Compound  Space group  System  Theory  Volume [Å³/atom]  expt.
SiGeO4  I41md  +2% uniaxial strain along [001]  PBEsol  8.7  -
Ca2V2O7  P-1  -  PBE+U  13.8  -
Cd2Mg2S3Te  Pmmm  at 2 GPa  r²SCAN+D4  20.5  -
InGa3N4  P63mc  -  GFN1-xTB (tight binding)  13.9  -
ZnSnO3  R32  +2% (0001) biaxial strain  MACE-MPA-0 (machine-learned potential)  12.1  -
HgIn2Te4  Fmm2  -  r²SCAN  36.0  HgIn2Te4 (I-4): volume 33.81 Å³/atom (diffraction)
2H-SnS2  P-3m1  -1% [1-100] uniaxial strain  PBEsol+D3  21.8  -
hexagonal LaCl3  P63/m  +1.2% (0001) biaxial strain  MACE-MPA-0 (machine-learned potential)  27.7  -
Pb2ZrTiO6  I4mm  -2% biaxial strain in the (001) plane  PBEsol  13.3  -
wurtzite GaN  P63mc  +1.5% (11-20) biaxial strain  Stillinger-Weber (force field)  11.7  unstrained GaN (P63mc): volume 11.52 Å³/atom (diffraction)
ScRh3B  Pm-3m  -  r²SCAN  13.7  volume 13.56 Å³/atom (diffraction)
Ge2SbGaTe5  P3m1  +0.8% (0001) biaxial strain  rev-vdW-DF2  28.6  -
HfRu2IrO8  C2/m  +2.4% [100] uniaxial strain  MACE-MPA-0 (machine-learned potential)  11.5  -
Sr2TiN2Br2  I4/mmm  pressure: 5 GPa  PBE+rVV10L  18.4  -
MgHgSeTe  R3m  -  LAK  32.7  -
L12 Pt3In  Pm-3m  -  PBE  16.7  volume 15.86 Å³/atom (diffraction)
CsGaO2  Fd-3m  pressure: 5 GPa  PET-MAD-S 1.6 (machine-learned potential)  17.7  -
Cd2TeSe  Cm  +1.5% [010] uniaxial strain  vdW-DF-cx  31.1  -
Li3BiAs2Cl2  Fmm2  at 3 GPa  PET-MAD-S 1.6 (machine-learned potential)  19.5  -
B8N7Sb  Fmm2  -  rev-vdW-DF2  10.5  -
In2GaSb3  I-4m2  -  r²SCAN  33.1  -
ZrSiN2O  Cc  -  SevenNet-0+D3(BJ) (machine-learned potential)  15.7  -
sinoite (Si2N2O)  -  -  PET-OMat-S (machine-learned potential)  12.2  volume 11.82 Å³/atom (diffraction)
Si5C3  P-43m  -  PBEsol  12.5  -